{"formula": "OsO3 (osmium trioxide)", "sg": "Pm-3m, cubic", "case": "H_O, substitution level 1/24", "xc": "PBEsol", "remark": "doubtful", "density of states within about 0.4 eV of the Fermi level [states/eV per atom]": 0.414}
{"formula": "C1 Ge1 Si2", "sg": "R3m, rhombohedral", "case": "neutral C_Ge, supercell of 28 atoms", "xc": "r²SCAN", "density of states within about 0.4 eV of the Fermi level [states/eV per atom]": 0.125}
{"formula": "wurtzite cadmium sulfide", "sg": "P63mc, hexagonal", "xc": "r²SCAN", "lattice constant a [Å]": 4.164, "lattice constant c [Å]": 6.766, "expt.": "a = 4.136, c = 6.714 Å (hexagonal, 300 K)"}
{"formula": "O3 S1 Zn4", "sg": "P-43m, cubic", "xc": "HSE06@PBE", "theoretical widest gap near the Fermi level [eV]": 1.824, "theoretical gap between filled and empty levels [eV]": 1.824}
{"formula": "ReSTe", "sg": "P63mc", "case": "sheet, 3 layers", "xc": "PBE", "density of states within about 0.2 eV of the Fermi level [states/eV per atom]": 0.808}
{"formula": "fluorite-type cobalt disilicide", "xc": "GFN1-xTB (tight binding)", "volume [Å³/atom]": 14, "expt.": "volume 12.87 Å³/atom (diffraction)"}
{"formula": "CaPd2Ge2", "sg": "I4/mmm", "xc": "PBE", "energy of formation [eV/atom]": -0.7}
{"formula": "V2CP MAX phase", "sg": "P63/mmc, hexagonal", "xc": "WC", "theoretical band gap [eV]": 0.0}
{"formula": "wurtzite InSb", "sg": "P63mc", "case": "(10-10) surface, 11.8 Å film", "xc": "LDA", "electron affinity [eV]": 4.2, "expt.": "InSb (zincblende, F-43m): electron affinity 4.6 eV (300 K)"}
{"formula": "θ-alumina", "case": "(100) surface plane, d_slab = 5.8 Å", "xc": "LDA", "electron affinity [eV]": 2.8, "expt.": "Al2O3 (amorphous): electron affinity 3 eV"}
{"formula": "Ge1 Li1 Tl1", "sg": "P63mc, hexagonal", "case": "(10-10) surface plane, d_slab = 11.7 Å", "xc": "PBE", "theoretical band gap [eV]": 0.0}
{"formula": "NaCd", "sg": "Pmmn", "case": "(010) surface, 13.1 Å film", "xc": "PBEsol", "remark": "doubtful", "density of states within about 0.2 eV of the Fermi level [states/eV per atom]": 0.294}
{"formula": "Br2 Cl4 Cs2 Pb1 Sn1", "sg": "I4/mmm, tetragonal", "xc": "r²SCAN", "hole mass (harmonic mean over directions) [m_e]": 0.142}
{"formula": "Al4 As1 P3", "sg": "P-43m, cubic", "xc": "PBEsol", "mean electron mass [m_e]": 0.29}
{"formula": "orthorhombic thallium iodide", "case": "Te_I, substitution level 1/12", "xc": "rVV10", "remark": "doubtful", "net spin moment of the cell [μB]": 0.250, "largest spin moment on one atom [μB]": 0.085}
{"formula": "CdCl2-type NiCl2", "sg": "R-3m", "case": "sheet, 3 layers", "xc": "LDA", "ionization energy [eV]": 6.3}